{"formula": "ordered Ba₀.₅Sr₀.₅HgSb", "sg": "P3̄m1, #164", "xc": "vdW-DF-cx", "electronic density of states near the Fermi level (within about 0.2 eV) [states/eV per atom]": 0.372}
{"formula": "Br₆PdSr", "sg": "R3̄, #148", "xc": "LDA", "Debye temperature derived from elastic moduli [K]": 152.8}
{"formula": "Pt₂Se₅TeTi", "sg": "Cm, #8", "case": "keeping the Pt₂PdTeSe₅ lattice", "xc": "optPBE-vdW", "calculated bandgap [eV]": 0.0}
{"formula": "BiO₆Pb₂Ta", "sg": "C2/m, #12", "case": "(100)-plane biaxial strain: -1%", "xc": "PBEsol", "directionally averaged hole effective mass (harmonic mean) [m₀]": 0.474, "total energy per atom referenced to zero strain [meV atom⁻¹]": 2.647, "average in-plane normal stress (+ tensile, − compressive) [GPa]": -2.633}
{"formula": "Cl₂OZn₂", "sg": "Fddd, #70", "case": "ε_[001] = +1.5%, uniaxial", "xc": "r²SCAN0", "calculated bandgap [eV]": 5.0}
{"formula": "ordered GeSe₀.₂₅Te₀.₇₅", "sg": "Cm, #8", "xc": "LDA", "directionally averaged hole effective mass (harmonic mean) [m₀]": 0.232}
{"formula": "CH₃Cl", "sg": "P2₁/c, #14", "xc": "PET-OMat-S+D3(BJ) (machine-learned potential)", "mean atomic volume [Å³/atom]": 13}
{"formula": "GaB2P3", "sg": "Imm2", "xc": "PET-MAD-S 1.6 (machine-learned potential)", "bulk modulus B [GPa]": 131}
{"formula": "Al₄Cu₂Ir", "sg": "Cmmm, #65", "case": "external pressure of 3 GPa", "xc": "PBEsol", "electronic density of states near the Fermi level (within about 0.2 eV) [states/eV per atom]": 0.241}
{"formula": "C₂₀H₁₉NO₄", "sg": "P1̄, #2", "xc": "HSE06+D3(BJ)", "remark": "doubtful", "directionally averaged hole effective mass (harmonic mean) [m₀]": 4.344}
{"formula": "C₅H₇Cl₂N₅", "sg": "Pnma, #62", "xc": "rVV10", "mean atomic volume [Å³/atom]": 11, "measured": "volume = 10.73 Å³/atom (150 K, diffraction)"}
{"formula": "Ag₅F₄I", "sg": "I4/m, #87", "case": "keeping the Ag₅F₄Br lattice", "xc": "r2SCAN", "strong-absorption edge at α = 10 × 10⁴ cm⁻¹ [eV]": 2.817, "power reflection coefficient at 589 nm [%]": 18.55, "refractive index n (λ = 589 nm)": 2.509, "k (589 nm)": 0.087, "refractive index n (λ = 193 nm)": 1.600, "k (193 nm)": 0.917}
{"formula": "C₂H₆Hg", "sg": "P2₁/c, #14", "xc": "r²SCAN+rVV10", "E_form [eV per atom]": 0.0}
{"formula": "D019 Co₃W", "sg": "P6₃/mmc, #194", "case": "↑↓↑↓ spin stacking of (0001) planes", "xc": "r2SCAN", "electronic density of states near the Fermi level (within about 0.2 eV) [states/eV per atom]": 0.827, "largest on-site spin moment [μ_B]": 0.306}
{"formula": "Al₂Ga₃Ti₃", "sg": "Pmmm, #47", "xc": "rev-vdW-DF2", "mean atomic volume [Å³/atom]": 16}
{"formula": "Fe₂NiPd₃Pt₂", "sg": "Amm2, #38", "xc": "r2SCAN", "magnetic moment per atom [μB/atom]": 1.0}
{"formula": "MgYPd", "sg": "Pnma", "xc": "SCAN", "remark": "doubtful: it includes the strain energy of another functional's geometry", "E_form [eV per atom]": -0.8}
{"formula": "Cu₂FeNi₉", "sg": "P4/mmm, #123", "xc": "PBEsol+SOC", "electronic density of states near the Fermi level (within about 0.4 eV) [states/eV per atom]": 1.201, "largest on-site spin moment [μ_B]": 2.752, "maximum magnitude of the site-projected orbital moment [μ_B]": 0.054}
{"formula": "BaNiPb₃", "sg": "I4mm, #107", "xc": "vdW-DF-C09", "E_form [eV per atom]": -0.3}
{"formula": "CN₃NbZr₃", "sg": "P4/mmm, #123", "xc": "PBEsol+DMFT", "largest screened d-shell local moment in the paramagnetic phase [μ_B]": 0.122, "max. d-shell μ_inst [μ_B]": 1.631, "quasiparticle mass enhancement": 1.053}
{"formula": "Mg2FeTaN4", "sg": "P2/m", "xc": "SevenNet-0 (machine-learned potential)", "remark": "not the ground state", "E_form [eV per atom]": -0.7}
{"formula": "ErFe₅Sn₅Zr₄", "sg": "R3m, #160", "xc": "PBE", "remark": "4f levels left out", "calculated lowest unoccupied minus highest occupied band energy on the Brillouin-zone sampling grid (can exceed the band gap, 0 if smaller than 0.1 eV) [eV]": 0.00}
{"formula": "Sc5Rh4Pd", "sg": "P4/mmm", "xc": "MACE-MPA-0 (machine-learned potential)", "minimum optical phonon frequency ω_min at the Γ point (imaginary modes negative) [cm^-1]": 52.37}
{"formula": "Cu₂S₄TiZn", "sg": "I4̄, #82", "xc": "HSE12s", "remark": "doubtful", "directionally averaged hole effective mass (harmonic mean) [m₀]": 1.191}